DFT results

Calculations on rutile TiO2 (shear strain of +1.5% between the [100] and [001] directions) with PBEsol (remark: without LO-TO splitting) yield a highest phonon wavenumber at q = 0 (without LO–TO splitting) of 794 cm-1. Experimentally, unstrained TiO2 (rutile, P42/mnm) has a highest zone-centre phonon of 826 cm⁻¹ (Raman-active B2g mode). With PET-OMat-S (machine-learned potential), we obtain for Sn2CGe (space group R3m) (remark: without LO-TO splitting) a highest phonon wavenumber at q = 0 (without LO–TO splitting) of 498 cm-1. Calculations on W3MoCrN5 (space group P3m1) with SevenNet-l3i5 (machine-learned potential) (remark: without LO-TO splitting) yield a highest phonon wavenumber at q = 0 (without LO–TO splitting) of 600 cm-1. With PBE+D3(BJ), we obtain for zinc blende GaAs (space group F-43m) ([111] axis strained uniaxially by -1.5%) (remark: without LO-TO splitting) a highest phonon wavenumber at q = 0 (without LO–TO splitting) of 273 cm-1. Experimentally, unstrained GaAs (F-43m) has a highest zone-centre phonon of 269.1 cm⁻¹ (polycrystal, 295 K, micro-Raman). Calculations on HfGe (space group F-43m) with r2SCAN (remark: without LO-TO splitting) yield a highest phonon wavenumber at q = 0 (without LO–TO splitting) of 210 cm-1. With r²SCAN+rVV10, we obtain for CrF2 (space group P21/c) (remark: without LO-TO splitting) a highest phonon wavenumber at q = 0 (without LO–TO splitting) of 522 cm-1. With PBEsol, we obtain for TiAl (space group Cmmm) (remark: doubtful: it relaxed to a cell whose proportions differ from the given one's by over 8%; without LO-TO splitting) a highest phonon wavenumber at q = 0 (without LO–TO splitting) of 309 cm-1. Calculations on RuNbN2 (space group P4/mmm) (under 3 GPa pressure) with PBE (remark: without LO-TO splitting) yield a highest phonon wavenumber at q = 0 (without LO–TO splitting) of 470 cm-1. Calculations on InGaSe2 (space group R3m) with optB88-vdW (remark: without LO-TO splitting) yield a highest phonon wavenumber at q = 0 (without LO–TO splitting) of 254 cm-1. With PBE, we obtain for InGaAs2N4 (space group P3m1) (remark: without LO-TO splitting) a highest phonon wavenumber at q = 0 (without LO–TO splitting) of 588 cm-1. Calculations on LuMnNi4In2 (space group R-3m) with PET-OMat-S (machine-learned potential) (remark: without LO-TO splitting) yield a highest phonon wavenumber at q = 0 (without LO–TO splitting) of 216 cm-1. With PBE, we obtain for SnSi3Ge4 (space group P-4m2) (+1.6% strain along the [001] axis, no transverse cell relaxation) (remark: without LO-TO splitting) a highest phonon wavenumber at q = 0 (without LO–TO splitting) of 376 cm-1. With MACE-MPA-0 (machine-learned potential), we obtain for Fe3CoNi8 (space group Pmmm) (remark: without LO-TO splitting) a highest phonon wavenumber at q = 0 (without LO–TO splitting) of 265 cm-1. With PBEsol, we obtain for a two-dimensional crystal of CuTe (biaxial in-plane strain ε = +4.5%) (remark: without LO-TO splitting) a highest phonon wavenumber at q = 0 (without LO–TO splitting) of 187 cm-1. Calculations on hcp Ir (under 10 GPa pressure) with PET-OMat-S (machine-learned potential) (remark: without LO-TO splitting) yield a highest phonon wavenumber at q = 0 (without LO–TO splitting) of 214 cm-1. Calculations on Na4SiCS6 (space group C2) with PET-OMat-S+D3(BJ) (machine-learned potential) (remark: without LO-TO splitting) yield a highest phonon wavenumber at q = 0 (without LO–TO splitting) of 897 cm-1.